Computed values

Compound, Symmetry, Case, Theory, Remark, Result, expt.
RuPdZnGa, F-43m, "(110) surface, 8.5 Å film", hybrid DFT (HSE06), -, computed electronic band gap 0.00 eV, -
Y4Sc3, I4/mmm, "(110) surface, 12.1 Å film", DFT (PBEsol), -, nearest-neighbor distance averaged over all atoms 3.181 Å; geometric slab thickness excluding atomic radii 9.617 Å; shortest nearest-neighbor distance 2.996 Å, -
La2Rh2Au, Cmmm, "(110) surface, 3.8 Å film", DFT (r2SCAN), -, nearest-neighbor distance averaged over all atoms 2.612 Å; geometric slab thickness excluding atomic radii 2.192 Å; shortest nearest-neighbor distance 2.593 Å, -
Ta4ZnGaC2, P-6m2, "(11-20) surface, 6.2 Å film", r²SCAN+SOC, doubtful: it includes the strain energy of another functional's geometry, surface formation energy 2.71 J/m², -
Ta2MoCo9, P-3m1, "(0001) surface, 18.6 Å film", hybrid DFT (HSE06), -, DOS near E_F (about ±0.2 eV) 0.440 states/eV per atom, -
Y3MoC3, Cmcm, "neutral V(Y) defect (site 1 of 2), 28-atom cell, from the pure elements", DFT (PBEsol), -, formation enthalpy 4.74 eV, -
LaSnBi2, P4/mmm, "neutral Bi(Sn) defect, 32-atom cell, from the pure elements", r²SCAN+SOC, -, formation enthalpy -0.12 eV, -
Nb3WV2C6, Pm, -, DFT (r2SCAN), -, lattice constant a 5.362 Å; b-axis lattice constant 3.086 Å; c-axis length 7.510 Å, -
InGa3P3As, R3m, "(11-20) surface, 7.9 Å film", hybrid DFT (HSE06), -, electron affinity 3.79 eV, -
Cr3Ir, Pm-3n, "Li substituting for Ir, 1 in 8", hybrid DFT (HSE06), -, substitution energy E_sub 1.67 eV, -
wolframite-type MgMoO4, -, -, HISS, -, computed lowest direct bandgap 4.822 eV, "MgMoO4 (C2/m): optical gap = 4.97 eV (the energy at which the edge's Urbach tails converge, from 100 to 500 K, by optical absorption, on a single crystal)"
Ca4Cu, Pm-3m, "neutral O interstitial, 40-atom cell, Cu-rich", hybrid DFT (HSE06), doubtful: it includes the strain energy of another functional's geometry, formation enthalpy -5.18 eV, -
In2S3, Pbam, "sheet, 2 layers", rev-vdW-DF2, -, valence band maximum below the vacuum level 6.43 eV, -
HP2-SiS2, P21/c, "Bi substituting for Si (site 1 of 3), 1 in 12", MGGAC, doubtful, total magnetic moment per cell 0.370 μB; maximum atom-resolved spin moment 0.082 μB, -
ordered BaS0.25Se0.75, R-3m, "(11-20) surface, 4.6 Å film", hybrid DFT (HSE06), -, electron affinity 1.49 eV, -
monoclinic Gd2O3, C2/m, "Lu substituting for Gd (site 1 of 3), 1 in 12", DD-PBE0, -, computed widest band gap in the vicinity of the Fermi level 5.487 eV; computed HOMO-LUMO gap 5.487 eV; total magnetic moment per cell 77 μB; maximum atom-resolved spin moment 6.918 μB, "Gd2O3 (C2/m): optical gap = 5.1 eV (roughly, at an unstated temperature, by electron energy-loss spectroscopy, on a thinned polycrystal)"